| Formula | Symmetry | Case | Functional | Remark | Result | lab value |
|---|---|---|---|---|---|---|
| Mg3GeC2N6 | C2/m | - | DFT-PBEsol | - | low-frequency dielectric constant 13.4 | - |
| ZrCuPdAl | F-43m | - | r2SCAN+SOC | - | D(E) averaged from about 0.2 eV below to about 0.2 eV above EF 0.387 states/eV per atom; Fermi velocity averaged over the Fermi surface 4.617 10⁵ m/s | - |
| AuCu2Al | Pmmm | - | DFT-PBEsol | - | D(E) averaged from about 0.2 eV below to about 0.2 eV above EF 0.315 states/eV per atom; Fermi velocity averaged over the Fermi surface 9.320 10⁵ m/s; polycrystalline shear modulus in the Voigt-Reuss-Hill approximation 28.50 GPa; VRH-averaged elastic modulus E 80.43 GPa; free-carrier plasma energy averaged over all directions 7.895 eV; (ρλ)_avg over directions 8.307 10⁻¹⁶ Ω m² | - |
| LiSc2TaO6 | R3 | ε_biax = +2.25% in the (0001) plane | GW (G0W0 from PBEsol) | - | computed band gap 6.15 eV | - |
| InCoCu2Sn8 | I4/mmm | - | DFT (r2SCAN) | - | D(E) averaged from about 0.4 eV below to about 0.4 eV above EF 0.513 states/eV per atom | - |
| H2InBr5 | P1 | on the lattice of H2GaBr5 | r2SCAN+D3(BJ) | - | average nearest-neighbor distance 1.918 Å; mean distance between the indium site and the 4 closest atoms 2.536 Å | - |
| MgAu2Sn | P4/mmm | - | MS1 | - | D(E) averaged from about 0.2 eV below to about 0.2 eV above EF 0.303 states/eV per atom | - |
| Be3Zn2Se5 | R3m | - | DFT (r2SCAN) | - | hole effective mass mh* harmonically averaged over directions 0.432 m0 | - |
| BaPtZnIn | Cm | - | DFT (r2SCAN) | - | D(E) averaged from about 0.4 eV below to about 0.4 eV above EF 0.527 states/eV per atom | - |
| TaMo6 | R-3m | - | DFT-PBEsol | - | D(E) averaged from about 0.2 eV below to about 0.2 eV above EF 0.504 states/eV per atom | - |
| BaSrBi2O2Se3 | Cm | - | rSCAN | doubtful | electron band mass 0.34 m0 | - |
| NaAuBaTeSe | P2 | - | DFT (r2SCAN) | - | low-frequency dielectric constant 11.1 | - |
| PtRh3 | P4/mmm | in the PtAu3 lattice | DFT (r2SCAN) | - | computed band gap 0.00 eV | - |
| Ca2AgCd | P4/mmm | - | DFT-PBEsol | doubtful | Fermi velocity averaged over the Fermi surface 5.123 10⁵ m/s | - |
| Zn3Se2Te | P3m1 | - | PET-OMat-S (machine-learned potential) | - | K0 50 GPa | - |
| MgYZnGa | F-43m | in the MgYAuGa lattice | r2SCAN+D3(BJ) | - | D(E) averaged from about 0.2 eV below to about 0.2 eV above EF 0.231 states/eV per atom; Fermi velocity averaged over the Fermi surface 6.339 10⁵ m/s; free-carrier plasma energy averaged over all directions 4.371 eV; (ρλ)_avg over directions 21.50 10⁻¹⁶ Ω m² | - |
| BaGa2O4 | P21 | - | hybrid DFT (HSE06) | - | K0 77 GPa | - |
| YZr2Rh | P4mm | - | DFT (r2SCAN) | - | calculated density 6.954 g/cc; average nearest-neighbor distance 2.932 Å; lattice parameter along the a axis 3.335 Å; c-axis lattice parameter 8.036 Å; mean distance between the rhodium site and the 4 closest atoms 2.786 Å | - |
| delafossite PdCoO2 | - | ε_biax = -1.2% in the (0001) plane | vdW-DF2 | without LO-TO splitting | maximum zone-center phonon frequency (no LO-TO splitting) 632 cm-1 | unstrained PdCoO2 (delafossite, R-3m): highest zone-centre phonon 730 cm⁻¹ (single crystal) |
| V2Sn | I4/mmm | ε_biax = -2% in the (100) plane | GAM | - | D(E) averaged from about 0.2 eV below to about 0.2 eV above EF 0.709 states/eV per atom; Fermi velocity averaged over the Fermi surface 3.224 10⁵ m/s; ΔE vs. the undeformed cell 11.30 meV atom⁻¹; mean biaxial stress (tension positive) -5.425 GPa | - |
| LuScCu2O2S2 | P4mm | - | TASK | - | hole effective mass mh* harmonically averaged over directions 1.037 m0 | - |
| orthorhombic LaGaO3 | Pnma | ε_biax = +0.75% in the (001) plane | DFT (r2SCAN) | - | lattice parameter along the a axis 5.542 Å; cell parameter along the b axis 7.841 Å; c-axis lattice parameter 5.490 Å; calculated density 7.145 g/cc; average nearest-neighbor distance 2.069 Å; minimum first-shell coordination distance d_min of Ga 1.978 Å | LaGaO3 (Pnma): a = 5.492 Å (295 K, diffraction, on the paper's own axes); unstrained LaGaO3 (perovskite, Pnma): density 7.208 g/cm³ (from unit-cell volume) |
| GaAl4BN6 | Cm | - | DFT (LDA) | - | hole effective mass mh* harmonically averaged over directions 0.759 m0 | - |
| Sc4In3N7 | R3m | [0001] axis strained by -4.5%, remaining dimensions unchanged | hybrid DFT (HSE06) | - | computed lowest direct band-gap energy E_dir 2.620 eV | - |
| AgCuCl6 | P312 | - | DFT (r2SCAN) | without LO-TO splitting | maximum zone-center phonon frequency (no LO-TO splitting) 259 cm-1 | - |
| MgCd3HgTe5 | R3m | - | hybrid DFT (HSE06) | - | computed lowest direct band-gap energy E_dir 1.116 eV | - |
| ScNbRu4 | F-43m | - | PET-OMat-S (machine-learned potential) | - | longitudinal sound speed in the polycrystalline material 5.730 km/s; shear sound speed (polycrystalline) 2.642 km/s; θD^el 351.6 K | - |
| Zr2CoNi | P21/m | at 8 GPa | DFT-PBEsol | without LO-TO splitting | maximum zone-center phonon frequency (no LO-TO splitting) 247 cm-1 | - |
| TiSb2Rh9 | P-3m1 | in the TiV2Rh9 lattice | DFT-PBEsol | without LO-TO splitting | maximum zone-center phonon frequency (no LO-TO splitting) 296 cm-1 | - |
| TaMo2N3 | R32 | - | PET-OMat-S (machine-learned potential) | - | frequency of the lowest Γ-point optical mode (negative values denote imaginary frequencies) 214.8 cm-1 | - |
| Ta2WTi2C5 | P3m1 | in the Ta2WMo2C5 lattice | WC | - | computed band gap 0.00 eV | - |
| NiHf | P21/m | - | BEEF-vdW | - | formation energy from the elements -0.50 eV atom⁻¹ | NiHf (Cmcm): formation enthalpy -96.7 kJ/mol (by direct synthesis calorimetry) |